Calculated properties

Crystal; Symmetry; Case; Method; Average volume per atom [A^3/atom]; experiment
Lu₂VCrO₆; P4/mmm, no. 123; -; SevenNet-0 (machine-learned potential); 11.4; -
LaYSc2O6; P4/mmm; -; r2SCAN; 13.0; -
Li3Mn2CoO6; P1; -; PBE+U; 9.2; -
Cd₄STe₂Se; Pmm2, no. 25; -; PBE+D3; 30.6; -
TiHf₂NbO₈; Cmm2, no. 35; -; r2SCAN; 11.8; -
NbWMo₂Se₈; P3m1, no. 156; pressurized to 6 GPa; GFN1-xTB (tight binding); 17.4; -
cubic CsPbBr₃; Pm3̄m, no. 221; uniaxial [110] strain of -1%; PBEsol; 40.6; unstrained CsPbBr3 (Pm-3m): volume 40.45 Å³/atom (diffraction)
NaLiFe₂P₂; P4mm, no. 99; -; PBEsol; 14.7; -
Mg₂ZnO₃; P3̄m1, no. 164; uniaxial [0001] strain of +3%; PBE; 10.0; -
ordered GaTe₀.₁₂₅Se₀.₈₇₅; P3m1, no. 156; (0001)-plane biaxial strain: -1.6%; PBE+D3(BJ); 24.7; -
ordered Hf₀.₅Zr₀.₅N; P6̄m2, no. 187; (112̄0)-plane biaxial strain: +1.5%; PBE; 12.2; -
IrPt₃Si₄; Pm, no. 6; (010)-plane biaxial strain: -2.4%; PET-MAD-S 1.6 (machine-learned potential); 14.5; -